With PBE, we obtain for LaCrPb in #194 a net magnetization of 1.37 μB per atom. With PBE, we obtain for CsFe2SiAs in #107 a net magnetization of 0.47 μB per atom. With PBE, we obtain for a nanosheet of WVS2Te2 a net magnetization of 0.06 μB per atom. With PBEsol, we obtain for Ni5Pd3 in #139 ((001) biaxial strain, ε = +0.5%) a net magnetization of 0.58 μB per atom. With PBE, we obtain for MnCoNi4Al4 in P4mm (+2% biaxial strain in the (001) plane) a net magnetization of 0.46 μB per atom. Calculations on CrNbC2 in #166 with PBE yield a net magnetization of 0.43 μB per atom. With PBEsol, we obtain for perovskite InCrO3 (remark: not the ground state) a net magnetization of 0.60 μB per atom. With PBE, we obtain for Co4HfAl3 in #229 a net magnetization of 0.11 μB per atom. As measured, unstrained Ni3Fe (Pm-3m) has a saturation moment per atom of 1.183 μB (magnetic induction). Calculations on Ni3Fe in #166 ((0001) biaxial strain, ε = -1.5%) with PBEsol yield a net magnetization of 1.04 μB per atom. Calculations on MnFeO3 in #161 with PBEsol yield a net magnetization of 1.40 μB per atom. Calculations on CuFe2Co2Ni7 in #115 ([110]–[001] shear strain: +2.25%) with PBEsol yield a net magnetization of 1.03 μB per atom. With LDA, we obtain for Cu2Mn2AsSb in #99 (-1.2% uniaxial deformation along [001]) (remark: not the ground state) a net magnetization of 1.26 μB per atom. Experiment gives unstrained TiCo2Al (Heusler) a saturation moment per atom of 0.185 μB. Calculations on TiCo2Al in #123 (-3% uniaxial deformation along [001]) with PBE yield a net magnetization of 0.21 μB per atom. Calculations on Mg2V3O8 in #159 with PBE+U yield a net magnetization of 0.23 μB per atom. With LAK, we obtain for CoCu in #164 a net magnetization of 0.87 μB per atom. With PBE0, we obtain for MnO2 in P42nm (-0.5% uniaxial strain along [110]) a net magnetization of 0.00 μB per atom.